Computed values

MACE-MPA-0 (machine-learned potential) predicts that ZnPd2Ni4W [P-4m2, #115] (remark: without LO-TO splitting) has an ω_max(Γ) of 233 cm⁻¹.
MACE-MPA-0+D3(BJ) (machine-learned potential) gives C2N2Se [Cmce] (remark: doubtful: it relaxed to a cell whose proportions differ from the given one's by over 8%; without LO-TO splitting) an ω_max(Γ) of 2213 cm⁻¹.
SevenNet-0 (machine-learned potential) predicts that RhV3Sc2 [R-3m, #166] (remark: without LO-TO splitting) has an ω_max(Γ) of 265 cm⁻¹.
optB88-vdW gives zinc-blende GaSb [F-43m] (remark: without LO-TO splitting) an ω_max(Γ) of 209 cm⁻¹. Experimentally, GaSb (F-43m) has a highest zone-centre phonon of 226 cm⁻¹ (by Raman scattering, on a bulk sample).
r²SCAN+D3(BJ) gives ZrSnSe2Te2 [C2/m, #12] (remark: doubtful: it relaxed to a cell whose proportions differ from the given one's by over 8%; without LO-TO splitting) an ω_max(Γ) of 229 cm⁻¹.
EAM (force field) predicts that Pt2CoPd [P4/mmm, #123] (remark: without LO-TO splitting) has an ω_max(Γ) of 222 cm⁻¹.
r²SCAN gives CsNa2BiSe4 [I-42m] (remark: without LO-TO splitting) an ω_max(Γ) of 209 cm⁻¹.
r²SCAN+D3(BJ) gives C32H22Br2O2 [P-1, #2] (remark: without LO-TO splitting) an ω_max(Γ) of 3205 cm⁻¹.
GGA-PBEsol predicts that In8Cu2AuPd [I4/mmm, #139] (remark: without LO-TO splitting) has an ω_max(Γ) of 176 cm⁻¹.
SevenNet-0 (machine-learned potential) predicts that La2HoO4Cl [P4/mmm, #123] (remark: without LO-TO splitting) has an ω_max(Γ) of 522 cm⁻¹.
SevenNet-0 (machine-learned potential) predicts that SnAu2BaSeO3 [P1, #1] (remark: without LO-TO splitting) has an ω_max(Γ) of 539 cm⁻¹.
MACE-MPA-0 (machine-learned potential) gives AlCu2Pt [P4/mmm, #123] (remark: without LO-TO splitting) an ω_max(Γ) of 268 cm⁻¹.
PET-OMAD-S (machine-learned potential) gives La3CP [Cmcm, #63] (remark: without LO-TO splitting) an ω_max(Γ) of 358 cm⁻¹.
GGA-PBEsol gives double perovskite WCdBa2O6 [Fm-3m, #225] (under an applied pressure of 12 GPa) (remark: without LO-TO splitting) an ω_max(Γ) of 914 cm⁻¹. Measurements on WCdBa2O6 (Fm-3m) at ambient pressure find a highest zone-centre phonon of 845 cm⁻¹ (powder, Raman).
GGA-PBEsol predicts that Sn2ZnSe3 [I4/mmm, #139] (remark: without LO-TO splitting) has an ω_max(Γ) of 195 cm⁻¹.
EAM (force field) predicts that Ti3Mo5 [P4/mmm] (remark: without LO-TO splitting) has an ω_max(Γ) of 268 cm⁻¹.